## WOCl4 (I4)
PBE+D3 results
remark: D3 may have made this false; the highest of several in any direction
zone-center LO phonon frequency: 885 cm^-1

## marcasite-type OsSb₂, at the r2SCAN geometry
QSGW results
computed electronic band gap: 0.62 eV
experiment: band gap = 0.21 eV (powder, 298 K, diffuse reflectance)

## P₂Pd₃S₈ (P3̄m1)
DFT (PBE) results
formation energy: -0.34 eV per atom

## Mn₃O₈Ta₂ (I4₁/a)
RPBE results
V/N: 12.8 Å³ per atom
experiment: volume = 11.81 Å³/atom (100 K, diffraction)

## Mn15Si26 (I-42d)
vdW-DF2 results
μ_spin(Mn): 0.18 Bohr magnetons

## Fe3Al (Fm-3m)
LAK results
V/N: 12.9 Å³ per atom

## ureyite (CrNaO₆Si₂)
DFT (r2SCAN) results
V/N: 10.5 Å³ per atom
experiment: volume = 10.46 Å³/atom (diffraction)

## Fe7C3 (Pnma)
revPBE+D3 results
effective isotropic shear modulus μ: 107 GPa
E (polycrystalline average): 283 GPa
ν_iso: 0.321
elastic stiffness c11: 391 GPa
elastic stiffness c12: 182 GPa
elastic stiffness c13: 191 GPa

## B₄Cr₃ (Immm)
DFT (r2SCAN) results
formation energy: -0.38 eV per atom
experiment: formation enthalpy = -281.2 kJ/mol (orthorhombic, 298 K)

## CsDyTe₃Zn (Cmcm)
PBE+D3 results
cell length a: 4.353 Å
unit cell dimension b: 16.709 Å
lattice parameter c: 11.531 Å
experiment: a = 4.384, b = 16.709, c = 11.619 Å (153 K, diffraction, on the paper's own axes)

## orthorhombic alpha-CCuNS
PBE0 results
computed min. direct gap: 4.41 eV
experiment: CCuNS (rhombohedral beta-CCuNS, R3m): smallest direct gap = 3.84 eV (film, UV-vis absorption)

## Ni₅Pr (P6/mmm)
r²SCAN+D4 results
cell length a: 4.928 Å
lattice parameter c: 3.918 Å
experiment: a = 4.957, c = 3.976 Å (CaCu5 type)

## diamond (C)
revPBE+D3 results
bulk modulus K: 441 GPa
experiment: bulk modulus = 440 GPa (diamond)

## delta-AsNaSe₂
RPBE results
V/N: 31.3 Å³ per atom
experiment: volume = 26.13 Å³/atom (diffraction)

## AlC₃Nb₄ MAX phase
B3LYP results
cell length a: 3.164 Å
lattice parameter c: 24.273 Å
experiment: a = 3.12, c = 24.12 Å (MAX phase)

## rhombohedral Bi₂Se₃ (R3̄m)
r²SCAN+D3 results
formation energy: -0.44 eV per atom
experiment: formation enthalpy = -145.5 kJ/mol (298.15 K)

## IrS₂ (Pnma)
r²SCAN-L results
formation energy: -0.48 eV per atom
experiment: formation enthalpy = -138 kJ/mol

## HgIn₂Se₄ (I4̄)
MS2 results
cell length a: 5.913 Å
lattice parameter c: 11.645 Å
experiment: a = 5.764, c = 11.8 Å

## Th3P4-type La₃Se₄
DFT (PBE) results
V/N: 26.9 Å³ per atom
experiment: volume = 26.56 Å³/atom (diffraction)

## spinel Cr₂MnS₄ (Fd3̄m)
B3LYP results
magnetic moment per atom: 0.86 Bohr magnetons per atom
experiment: saturation moment per atom = 0.1857 μB (powder, 4.2 K, magnetisation)

## fcc Ni
optB88-vdW results
bulk modulus K: 202 GPa
experiment: bulk modulus = 186 GPa (isothermal)

## tetragonal GeO₂
vdW-DF2 results
cell length a: 4.568 Å
lattice parameter c: 2.966 Å
experiment: a = 4.396, c = 2.863 Å (tetragonal)

## GdIn₃ (Pm3̄m)
DFT-LDA results
cell length a: 4.522 Å
experiment: a = 4.61 Å (AuCu3 type, X-ray diffraction)

## α-PtTi
DFT (PBEsol) results
magnetic moment per atom: 0.00 Bohr magnetons per atom